DFT results

Formula & Space group & Method & Result & measured \\
\hline
ferroelectric NaNO$_2$ & - & r2SCAN & mean atomic volume 12.9 Å^3/atom & volume = 13.92 Å³/atom (diffraction) \\
NaLiPdP$_2$ & Cmcm, #63 & r2SCAN+rVV10 & mean atomic volume 18.3 Å^3/atom & - \\
LaIrSn & P-62m & r2SCAN & enthalpy of formation -0.88 eV/atom & - \\
ZnWO$_4$·H$_2$O & P$\bar{1}$, #2 & PBEsol & theoretical minimum direct band gap 4.23 eV & - \\